Calculated properties

1. Zn3Hg2Se2STe2 [#1], Cm ordered phase, 46% dissimilar pairs: HSE06 calculated electronic band gap 0.90 eV
2. AlInCl6 [#5]: HSE06+D3 calculated E_g^dir 5.417 eV, Hill shear modulus 7.88 GPa, Young's modulus (Voigt–Reuss–Hill average) 20.34 GPa, Poisson's ratio from the Hill-averaged bulk and shear moduli 0.291
3. In5Pd [#123], +1.5% uniaxial deformation along [110]: r2SCAN density of states N(E) averaged over approximately E_F ± 0.2 eV 0.361 states/eV per atom, elastic strain energy 0.856 meV/atom, σ (uniaxial, tension positive) 0.668 GPa
4. Si2H2Cl4 [#14], +1.5% strain along the [001] axis, no transverse cell relaxation: HSE06 calculated electronic band gap 5.81 eV
5. Li4Rb3KTe4 [#107], (001) in-plane biaxial strain of -0.5%: r2SCAN m_e* 0.26 m₀
6. CClN [#107], at p = 3 GPa: BLYP+D3 m_e* 1.14 m₀
7. antifluorite Mg2Ge [Fm-3m], +1% uniaxial strain along [001]: mTASK calculated electronic band gap 0.91 eV [experiment: unstrained Mg2Ge (Fm-3m): band gap = 0.54 eV (polycrystal)]
8. Bi4Sb2Se3 [#164]: HSE06+D3 density 8.100 g cm⁻³, mean NN distance 2.957 angstrom, a-axis lattice constant 4.280 angstrom, unit cell dimension c 17.01 angstrom, ⟨d_NN⟩ (Sb site, 6-fold coordination) 3.136 angstrom
9. Zn2SbTi3O8 [#166], (10-10) in-plane biaxial strain of +2%: PBEsol density of states N(E) averaged over approximately E_F ± 0.4 eV 0.358 states/eV per atom, elastic strain energy 6.697 meV/atom, average in-plane normal stress (+ tensile, − compressive) 4.248 GPa
10. CrPt5 [Pm]: PBEsol density 19.36 g cm⁻³, mean NN distance 2.673 angstrom, a-axis lattice constant 2.736 angstrom, b-axis length 4.558 angstrom, unit cell dimension c 7.199 angstrom, lattice angle β of the conventional cell 100.9 °
11. ilmenite-type MgGeO3 [#148], -0.5% uniaxial deformation along [1-100]: AM05 (remark: doubtful) directionally averaged hole effective mass (harmonic mean) 1.862 m₀
12. ZrSiC2 [#160]: SCAN (remark: doubtful: the gap is so narrow that the bands may be crossed or inverted) calculated E_g^dir 0.261 eV